Simulation summary

1. ScSbSe2Te (R3m, #160): MACE-MPA-0+D3(BJ) (machine-learned potential) bulk modulus B_0 33 GPa
2. beta-Si3N4, ε = -1.5% along [0001], all other strain components zero: DFT-PBE (remark: doubtful) effective mass of electrons 0.71 m₀; vs experimental value: Si3N4 (amorphous): electron mass 0.5 m_e (film, approximate value)
3. Li2TaNbO6 (C2/m): DFT-PBEsol (remark: doubtful) effective mass of electrons 3.57 m₀
4. PbSiGe2 (P-4m2, #115), -2% [110] uniaxial strain: revPBE DOS near E_F (about ±0.4 eV) 0.119 states/eV per atom
5. Cs2SnZnBr6 (I4/m, #87): HSE06@PBE theoretical min. direct gap 2.598 eV
6. demicheleite-(Cl) (BiSCl): PBE+D3(BJ) largest S–ligand distance in the first coordination shell 2.715 Å
7. ScBiO2Te (I4mm, #107), in the unit cell of ScBiO2Se: MACE-MPA-0+D3(BJ) (machine-learned potential) frequency of the lowest Γ-point optical mode (negative values denote imaginary frequencies) 96.74 cm-1
8. As2CoNiO6 (P4mm, #99): DFT-PBEsol mean atomic volume 10.5 A^3/atom
9. hexagonal-diamond Ge (P6_3/mmc, #194), under biaxial strain of +2.4% in the (0001) plane: DFT-PBEsol a-axis lattice constant 4.102 Å, cell length c 6.559 Å, mass per unit volume 5.047 g cm⁻³, avg. NN distance r_NN 2.483 Å, shortest Ge–neighbor distance in the first coordination shell 2.483 Å, largest Ge–ligand distance in the first coordination shell 2.499 Å; vs experimental value: Ge (P63/mmc): a = 3.986, c = 6.577 Å (nanostructure, synchrotron X-ray diffraction); unstrained Ge (phase not stated): density 5.33 g/cm³ (77 K)
10. Fe3NiB4 (Pm, #6), +2.4% biaxial strain parallel to (010), zero out-of-plane strain: optB88-vdW net spin moment 0.33 μ_B/atom
11. IrRuGeSi (Pmn2_1, #31): DFT (LDA) DOS near E_F (about ±0.2 eV) 0.321 states/eV per atom
12. kyanite (Al2SiO5) (P-1, #2): SevenNet-l3i5 (machine-learned potential) mean atomic volume 9.5 A^3/atom; vs experimental value: volume 9.19 Å³/atom (diffraction)